Ca2La2Ir in P4/mmm was studied in DFT (PBEsol), where its volume equals 35.5 A^3/atom.

Within AM05, RbTlSe in R3m (remark: doubtful: it includes the strain energy of another functional's geometry) is found to have an E_form of -0.69 eV per atom.

LaAgSi in I41md ((001) in-plane biaxial strain of -2.4%) was studied in r2SCAN meta-GGA (remark: without LO-TO splitting), where its highest phonon wavenumber at q = 0 (without LO–TO splitting) equals 304 1/cm.

Within r2SCAN meta-GGA, AgCu2SbTe4 in I-42m (-0.75% biaxial strain in the (110) plane) is found to have an a of 6.217 Å, a lattice constant c of 12.13 Å, a calculated density of 6.144 g/cm^3, an average nearest-neighbour interatomic distance of 2.617 Å, a distance from tellurium to the closest atom in its first coordination shell of 2.557 Å and a maximum first-shell bond length around tellurium of 2.816 Å.

Within PET-OMat-S (machine-learned potential), CsZnSb in R3m is found to have an E_form of -0.31 eV per atom.

Cs2RbAsF6 in Fm-3m was studied in r2SCAN meta-GGA (remark: without LO-TO splitting), where its highest phonon wavenumber at q = 0 (without LO–TO splitting) equals 480 1/cm.

Within DFT (PBEsol), Sr2CuSi in R3m (lattice parameters set to Sr2CuGa values) (remark: doubtful: two programs disagree under PBEsol) is found to have a net magnetization of 0.11 μB/atom.

Ba2La4S5O3 in Cm was studied in r2SCAN+D4 (remark: doubtful: it includes the strain energy of another functional's geometry), where its E_form equals -2.83 eV per atom.

ZnAlAsS in R3m was studied in DFT (PBEsol), where its θ_D from the mean sound velocity equals 368.8 K.

Y2VPO8 in I-4m2 was studied in DFT-LDA, where its E_form equals -3.38 eV per atom.

Within GAM, CaTlO6Br in P312 (lattice parameters set to CaTlO6I values) is found to have a lowest optical phonon frequency at Γ (imaginary shown as negative) of 60.02 1/cm.

Within DFT (PBEsol), Ca3SeC3 in Cmmm (uniaxial strain ε = +1.5% along [010]) is found to have a volume of 20.8 A^3/atom.

WMo2Cr in F-43m was studied in DFT-LDA, where its B_0 equals 299 GPa.

Ga2Te5 in I4/m was studied in HSE06 hybrid DFT, where its a equals 8.122 Å, its lattice constant c equals 6.922 Å, its calculated density equals 5.655 g/cm^3, its average nearest-neighbour interatomic distance equals 2.700 Å, its distance from gallium to the closest atom in its first coordination shell equals 2.648 Å and its maximum first-shell bond length around gallium equals 2.648 Å. Experimentally, it has a = 7.913, c = 6.848 Å (X-ray diffraction) and a density of 5.85 g/cm³ (tetragonal, single crystal, directly measured density).

Within DFT (PBEsol), In2Al3N5 in R-3m (uniaxial strain ε = +1% along [11-20]) is found to have a strain energy per atom of 1.053 meV/atom and a uniaxial normal stress (compression negative) of 3.500 GPa.

Within SevenNet-0 (machine-learned potential), AlGa2AsO7 in Cm is found to have a lowest optical phonon frequency at Γ (imaginary shown as negative) of 31.05 1/cm.